Simulation summary

| formula | space group | system | method | remark | volume per atom [Å3/atom] | expt. |
|---|---|---|---|---|---|---|
| AuCu$_5$Co$_4$Hf$_6$ | Amm2 | at 4 GPa | DFT-PBEsol | - | 15 | - |
| ScB3N4 | P-43m | - | DFT-HSE06 | - | 8 | - |
| Sn$_2$MoNb$_5$ | P$\bar{4}$m2 | -1% biaxial strain in the (001) plane | PET-OMat-S (machine-learned potential) | - | 18 | - |
| PbSrPBr | R3m | +1% uniaxial strain along [1-100] | rev-vdW-DF2 | - | 31 | - |
| Mo$_3$S$_2$Te$_4$ | P3m1 | at 1.5 GPa | rev-vdW-DF2 | - | 23 | - |
| CrCa$_2$P$_3$ | P$\bar{1}$ | -2% biaxial strain in the (001) plane | DFT-HSE06 | - | 20 | - |
| SnHgZr$_2$ | P4/mmm | - | DFT-r2SCAN | - | 22 | - |
| Zn$_6$SSe$_2$Te$_3$ | Pm | -3% biaxial strain in the (001) plane | Stillinger-Weber (force field) | - | 24 | - |
| InScY$_2$N$_4$ | Pmmm | - | PET-MAD-S 1.6 (machine-learned potential) | - | 13 | - |
| Al$_6$In$_2$As$_7$Sb | P3m1 | - | DFT-PBEsol | - | 25 | - |
| CoMn$_2$Cr | Fm$\bar{3}$m | +0.8% biaxial strain in the (110) plane | PET-OMat-S (machine-learned potential) | - | 12 | - |
| hydrogen iodide | Pnma | - | r²SCAN+D3(BJ) | - | 29 | HI (C2/c): volume = 28.91 Å³/atom (diffraction) |
| Zn$_3$Hg$_3$SSe$_5$ | P3m1 | +3.6% biaxial strain in the (0001) plane | GAM | - | 29 | - |
| GaIn$_5$N$_4$Sb$_2$ | Pmm2 | - | DFT-PBEsol | - | 20 | - |
| KS | P-62m | - | DFT-r2SCAN | - | 31 | - |
| PdTa$_4$ | I4/m | - | SevenNet-0 (machine-learned potential) | doubtful: it relaxed to a cell whose proportions differ from the given one's by over 8% | 18 | - |